Calculated properties

r2SCAN meta-GGA run on ordered Cd₀.₅Mg₀.₅S (I-42d), at the lattice parameters of PbMgS₂ finished: calculated E_g = 1.96 eV
SCAN run on GeS₃Sn, two-dimensional (2D) nanosheet, biaxial strain ε_∥ = +3% finished: CBM depth below vacuum = 3.91 eV
PET-MAD-S 1.6 (machine-learned potential) run on Li₂O₈Ti₃Zn (P2₁3), (001) plane strained biaxially by +0.8% finished: energy relative to the unstrained structure = 0.711 meV per atom, ⟨σ_∥⟩ (tension positive) = 1.329 GPa
DFT (PBEsol) run on Li6UO6 (R-3m) finished: static dielectric constant ε_0 = 6.9
DFT (PBEsol) run on rhombohedral BiFeO₃ (R3c), (11-20) plane strained biaxially by +2% finished: net spin moment = 0.00 μ_B/atom [experiment: BiFeO3 (perovskite): saturation moment per atom 0.01 μB (in a saturating field, 5 K, weak ferromagnetism of canted antiferromagnet, epitaxial film, SQUID magnetometry)]
vdW-DF3-opt2 run on β-CoGa, at 10 GPa finished: atomic volume = 11.1 Å³/atom [experiment: CoGa (Pm-3m) at ambient pressure: volume 11.92 Å³/atom (diffraction)]
HSE06 hybrid DFT run on AlCa₂CoO₆ (C2/m), at the lattice parameters of Ca₂IrAlO₆ (remark: doubtful: the run may have ended in a false, metastable or unconverged electronic or spin state) finished: largest single-site spin moment (m_max) = 1.038 Bohr magnetons
DFT (PBEsol) run on BiO₃Sr (P2₁/c), (010) plane strained biaxially by -1.5% finished: optical transition energy (median) = 2.991 eV, energy relative to the unstrained structure = 4.515 meV per atom, ⟨σ_∥⟩ (tension positive) = -2.944 GPa
r2SCAN meta-GGA run on Mg₃Ni₄Sr₂Zn₃ (P6/mmm) finished: atomic volume = 18.5 Å³/atom
GAM run on GeLi₃ (Fm-3m) finished: formation energy = -0.11 eV/atom
DFT (PBEsol) run on BaSe₂Te (P-42₁m) finished: calculated minimum direct band gap = 1.134 eV
r2SCAN meta-GGA run on Fe₇Pt₉ (I4/mmm) (remark: not the ground state) finished: atomic volume = 14.2 Å³/atom
GAM run on cubic double perovskite AlNbO₆Sr₂ finished: atomic volume = 12.2 Å³/atom
HSE06 hybrid DFT run on Ca₂P₂SeSr₂ (I4/mmm), at 1 GPa finished: atomic volume = 30.4 Å³/atom
r²SCAN-L run on ordered SrS₀.₂₅Se₀.₇₅ (P4/mmm) finished: m_h* (harmonic average over directions) = 0.518 m_e
DFT (PBEsol) run on Hf₅MnRh₄ (P4/mmm) finished: formation energy = -0.72 eV/atom
HSE06 hybrid DFT run on Nb4MoGe3 (I4/mcm) finished: electronic density of states near the Fermi level (within about 0.4 eV) = 0.461 states/eV per atom
TM run on Ge₂HgS₂Te (P-3m1), at 4.5 GPa finished: atomic volume = 20.4 Å³/atom
r2SCAN meta-GGA run on ordered Cs₁.₅Na₁.₅Bi (P3m1) finished: atomic volume = 45.9 Å³/atom
TM run on Ag₃Sn (P6₃/mmc) finished: electronic density of states near the Fermi level (within about 0.2 eV) = 0.280 states/eV per atom
r²SCAN+SOC run on MnZr₂ (I4/mmm) finished: electronic density of states near the Fermi level (within about 0.2 eV) = 1.133 states/eV per atom
DFT (PBEsol) run on Hf₂O₅Pr₂S₂ (I4/mmm), at the lattice parameters of Pr₂Ti₂O₅S₂ finished: electronic density of states near the Fermi level (within about 0.4 eV) = 1.052 states/eV per atom, spin polarization P close to the Fermi level = 98.55 %, largest single-site spin moment (m_max) = 1.859 Bohr magnetons
r²SCAN+rVV10 run on CoPd3 (P63/mmc) finished: electronic density of states near the Fermi level (within about 0.2 eV) = 1.036 states/eV per atom, spin polarization P close to the Fermi level = -73.26 %, largest single-site spin moment (m_max) = 2.332 Bohr magnetons [experiment: CoPd3 (phase not stated): ordered moment 1.92 μB (for Co, neutron diffraction)]
vdW-DF-cx run on Ni (Fm-3m) finished: net spin moment = 0.62 μ_B/atom [experiment: saturation moment per atom 0.6 μB (fcc)]
DFT (PBEsol) run on WRu6 (Immm) finished: atomic volume = 13.9 Å³/atom
r2SCAN meta-GGA run on cubic perovskite BaO₃Si (Pm-3m) (remark: doubtful: two programs disagree under PBEsol) finished: formation energy = -2.77 eV/atom [experiment: BaO3Si (P212121): formation enthalpy -389.18 kcal/mol (298 K)]
r²SCAN+rVV10 run on CGe (P6₃/mmc), -3.6% strain applied along the [0001] axis finished: lattice parameter a = 3.215 angstrom, theoretical density = 4.520 g/cc, mean distance to the closest neighbouring atom = 1.856 angstrom, d_min(C–first shell) = 1.856 angstrom, d_max from C to its first coordination shell = 1.856 angstrom, average Poisson strain = 0.012 %
PET-OMat-S (machine-learned potential) run on CuSiSr (P6₃/mmc) finished: formation energy = -0.33 eV/atom
r2SCAN meta-GGA run on Co₆Hf₂Sc₃Ta (Cmmm) finished: atomic volume = 15.5 Å³/atom
GW (G₀W₀@r²SCAN) run on BaO₅Ti₂ (Pnma), (100) plane strained biaxially by +1.5% finished: calculated minimum direct band gap = 5.012 eV
r2SCAN meta-GGA run on Cd₃Mg₃S₂Se₄ (P3m1), -3% strain applied along the [11-20] axis finished: electron band mass = 0.19 m_e
MS-PBEl run on Ge₃V₅ (P6₃/mcm), +2% strain applied along the [1-100] axis (remark: doubtful) finished: net spin moment = 0.27 μ_B/atom